PBEsol run on orthorhombic RaSr3S4 (Cmmm), neutral V_{Ra}, 32-atom cell (remark: doubtful: the moment doesn't fit the electron count, so bands are partly filled on this k-mesh) finished: net magnetic moment of the simulation cell (spin only) = 1.757 μ_B, largest local magnetic moment (spin contribution) = 0.199 μ_B
HISS run on tetragonal Sc2MoO6(001) (P4_2/mnm), 13.9 Å film finished: E_vac − E_CBM = 1.92 eV
r2SCAN run on orthorhombic Al3B2N4P (Imm2) finished: V/N = 9.7 Å³/atom
LDA run on monoclinic Sc6SbS4 (P2_1/m) finished: density of electronic states g(E) within roughly 0.4 eV on either side of the Fermi level = 0.635 states/eV per atom
PBEsol run on Ti2SiGe3 (Pm) finished: shear modulus (VRH average) = 90.62 GPa, E_Hill = 218.8 GPa, formation energy referenced to the Cmcm phases of TiSi2 and TiGe2 = 5.360 meV atom⁻¹, Voigt-Reuss-Hill Poisson ratio ν_VRH = 0.207, polycrystalline longitudinal elastic wave velocity v_l = 6.289 km s⁻¹, v_t (polycrystal) = 3.822 km s⁻¹
PBEsol run on orthorhombic ScMnAl (Imma), neutral Sc_{Mn}, 36-atom cell (remark: doubtful) finished: density of electronic states g(E) within roughly 0.4 eV on either side of the Fermi level = 0.975 states/eV per atom, spin polarisation near the Fermi level = -0.49 %, net magnetic moment of the simulation cell (spin only) = 2.631 μ_B, largest local magnetic moment (spin contribution) = 2.218 μ_B
HSE06 run on FePt2Ni5 (Cmmm), neutral Pt-on-Fe antisite, 32-atom cell finished: net magnetic moment of the simulation cell (spin only) = 32.3 μ_B, largest local magnetic moment (spin contribution) = 3.600 μ_B
HSE06 run on tetragonal KNbO3 (P4mm), Ra_{K}, 1 in 6 finished: calculated max. energy gap near E_F = 2.936 eV, calculated gap between the highest occupied and lowest unoccupied levels = 0.000 eV
vdW-DF3-opt2 run on tetragonal Ca3Pd2 (P4/mbm), neutral V_{Ca} (6-fold site), 30-atom cell finished: density of electronic states g(E) within roughly 0.4 eV on either side of the Fermi level = 0.476 states/eV per atom
optB88-vdW run on tetragonal Y2Pd6B (P4/mmm), neutral V_{Pd} (14-fold site), 36-atom cell finished: density of electronic states g(E) within roughly 0.4 eV on either side of the Fermi level = 0.289 states/eV per atom
HSE06 run on orthorhombic Y5Ru2Au (Fmmm), Ni_{Au}, 1 in 4 finished: density of electronic states g(E) within roughly 0.4 eV on either side of the Fermi level = 0.632 states/eV per atom
LDA run on monoclinic Ni5Cu6 (C2/m) finished: density of electronic states g(E) within roughly 0.4 eV on either side of the Fermi level = 1.225 states/eV per atom
HSE06+D3 run on monoclinic Sb2SeTe2 (P2/m), 2D form, 1 layer finished: cleavage energy = 0.25 J m⁻²
PBEsol run on tetragonal Rb2AgAuH6 (I4/mmm) finished: B_0 = 17 GPa
HSE06 run on tetragonal V3Cu2(001) (I4/mmm), 6.9 Å film (remark: doubtful: it includes the strain energy of another functional's geometry) finished: surface energy σ = 2.08 J m⁻²
LDA run on tetragonal SrMg6Sn2 (P4/mmm), Sb_{Sn}, 1 in 8 (remark: doubtful: it includes the strain energy of another functional's geometry) finished: substitution energy = -0.27 eV
PET-OMAD-S (machine-learned potential) run on Ir2CuZn (P4mm) (remark: without LO-TO splitting) finished: highest-frequency Γ mode without LO–TO splitting = 220 cm⁻¹
r2SCAN run on orthorhombic ordered Sn0.125Ge0.625Si0.25 (Amm2), C_{Si}, 1 in 8 finished: lattice constant a = 3.994 Å, unit-cell parameter b = 8.048 Å, c lattice constant = 11.34 Å, mean dopant–neighbour distance over the 4 closest atoms = 2.147 Å, per-atom volume change ΔV/V_0 = -3.141 %
PET-OMat-S (machine-learned potential) run on tetragonal FePtPdCu (I-4m2), Co_{Pd}, 1 in 8 finished: substitution energy = 0.43 eV
TM run on trigonal HfZrTaS6 (P312) (remark: doubtful: it includes the strain energy of another functional's geometry) finished: heat of formation = -1.45 eV atom⁻¹
HSE12 run on Rb2HfCl6, (10-11)-cut slab, about 12 Å thick ({111} on the underlying cubic axes), with Cs for the outermost Rb finished: calculated energy gap = 6.00 eV
PBEsol+D3(BJ) run on hexagonal SrTe(10-10) (P6_3/mmc), 15.9 Å film finished: E_vac − E_CBM = 3.35 eV [experiment: SrTe (Fm-3m): electron affinity 2.4 eV (temperature dependence of conductivity and thermionic emission)]
rVV10 run on monoclinic ordered Hf0.75Ti0.25Se2 (P2/m), 2D form, 2 layers (remark: doubtful: the gap is so narrow that the bands may be crossed or inverted) finished: calculated energy gap = 0.12 eV
HSE06 run on orthorhombic ordered CdS0.5Te0.5 (Pmn2_1) finished: calculated max. energy gap near E_F = 1.210 eV, calculated gap between the highest occupied and lowest unoccupied levels = 1.210 eV
HSE06 run on tetragonal La5As4S(110) (I4/mmm), 9.1 Å film finished: density of electronic states g(E) within roughly 0.2 eV on either side of the Fermi level = 0.237 states/eV per atom
TASK run on orthorhombic Nb5Te (Cmmm) finished: density of electronic states g(E) within roughly 0.2 eV on either side of the Fermi level = 0.581 states/eV per atom
HSE06 run on rhombohedral Zr2W2C3(11-20) (R-3m), 7.8 Å film (remark: doubtful: it includes the strain energy of another functional's geometry) finished: surface energy σ = 3.13 J m⁻²
r2SCAN run on orthorhombic Sr2Al2O5 (Ima2) finished: V/N = 12.4 Å³/atom
r2SCAN run on Au4Zn3In (P4/mmm), neutral Au vacancy, 32-atom cell, from the pure elements finished: defect formation energy = 0.16 eV
HSE06 run on orthorhombic MgGeN2, Bi_{Ge}, 1 in 8 finished: substitution energy = 4.62 eV
r2SCAN run on ordered InTe0.75S0.25, 2D form (remark: doubtful) finished: E_vac − E_CBM = 4.29 eV
TM run on Mg3IrCu2 (P-3m1), (10-10) surface, 7.6 Å film (remark: doubtful) finished: density of electronic states g(E) within roughly 0.2 eV on either side of the Fermi level = 0.350 states/eV per atom